compound; space group; system; method; remark; highest Γ-point phonon frequency [cm-1]; observed
InGaBP3; P3m1; -3% uniaxial strain along [0001]; DFT (PBEsol); without LO-TO splitting; 751; -
Li4TeSeS4; C2/m; -; DFT (r2SCAN); without LO-TO splitting; 349; -
CoGaSn; F-43m, #216; -; DFT (r2SCAN); without LO-TO splitting; 209; -
YCuZn5; P4/mmm, #123; -; PET-OMat-S (machine-learned potential); without LO-TO splitting; 221; -
ScZrN2; P4/mmm, #123; -1% axial strain in the [110] direction; PET-OMAD-S (machine-learned potential); without LO-TO splitting; 559; -
NaCl-type barium monoxide; -; +2.4% axial strain in the [001] direction; DFT (PBEsol); without LO-TO splitting; 104; unstrained BaO (Fm-3m): highest zone-centre phonon = 146 cm⁻¹ (infrared TO mode)
chalcopyrite-ordered In0.5Ga0.5As; -; -; DFT (r2SCAN); without LO-TO splitting; 257; -
AcSCl; F-43m; +0.5% biaxial strain in the (111) plane; DFT (PBEsol); without LO-TO splitting; 222; -
Zr3C2Si; P63/mmc, #194; -; HSE03; without LO-TO splitting; 621; -
NiBi2; C2/m, #12; -; DFT (r2SCAN); without LO-TO splitting; 211; -
SrLi2O2; I41/amd, #141; -; rigid-ion Morse (force field); without LO-TO splitting; 943; -
Ga2B2P3Sb; R3m, #160; -; PET-OMAD-S (machine-learned potential); without LO-TO splitting; 738; -
Zr4N3; I4/mmm, #139; -; PET-MAD-S 1.6 (machine-learned potential); without LO-TO splitting; 539; -
NiAs-type IrSn; P63/mmc; -; DFT (PBEsol); without LO-TO splitting; 176; -
AgCdAlSe3; Cm; -; PET-OMat-S (machine-learned potential); without LO-TO splitting; 366; -
ordered Mg0.5Zn0.5S; I-42d, #122; +2% axial strain in the [110] direction; PET-OMat-S (machine-learned potential); without LO-TO splitting; 332; -
ordered Sc0.4Ga0.6N; Imm2, #44; -; MACE-MPA-0 (machine-learned potential); without LO-TO splitting; 643; -
BiInSb2Te6; Imm2; -; DFT (r2SCAN); without LO-TO splitting; 137; -
hexagonal chromium disilicide; -; -3% biaxial (0001) strain at constant perpendicular cell length; BLYP; without LO-TO splitting; 459; CrSi2 (P6222): highest zone-centre phonon = 456 cm⁻¹ (the highest Raman-active mode, at 295 K, by Raman spectroscopy, on a single crystal)
Rh2In2Sn; P-3m1; +3% biaxial strain in the (0001) plane, other dimensions held; SevenNet-l3i5 (machine-learned potential); without LO-TO splitting; 156; -
Tl2MgSiS4; I-42m, #121; -; DFT (r2SCAN); without LO-TO splitting; 508; -
MgTe; R-3m; +2% uniaxial strain along [11-20], other dimensions held; PET-OMat-S+D3(BJ) (machine-learned potential); without LO-TO splitting; 253; -
GaAl5N3P3; P3m1, #156; -; PET-OMat-S (machine-learned potential); without LO-TO splitting; 709; -
V2NiSi; P4/mmm; -; hybrid DFT (HSE06); without LO-TO splitting; 401; -
TiV5Sb2; P-4m2, #115; -; DFT (PBEsol); without LO-TO splitting; 284; -
Cd5HgSe6; P3m1, #156; -; DFT (PBEsol); without LO-TO splitting; 196; -
BaCuGa; P-6m2; on the lattice of BaPdGa; hybrid DFT (HSE06); without LO-TO splitting; 152; -
ilmenite-type zinc metatitanate; -; -; SevenNet-0 (machine-learned potential); without LO-TO splitting; 672; -
LiRhS2; P-3m1, #164; -; DFT (r2SCAN); without LO-TO splitting; 324; -
Zr3MnO; Pm-3m, #221; -3% axial strain in the [110] direction; BEEF-vdW; without LO-TO splitting; 543; -
LaRh2Zn3; P6/mmm, #191; +2% axial strain in the [1-100] direction; PET-MAD-S 1.6 (machine-learned potential); without LO-TO splitting; 237; -
MoNi3Al2; P4/mmm, #123; -; BEEF-vdW; without LO-TO splitting; 318; -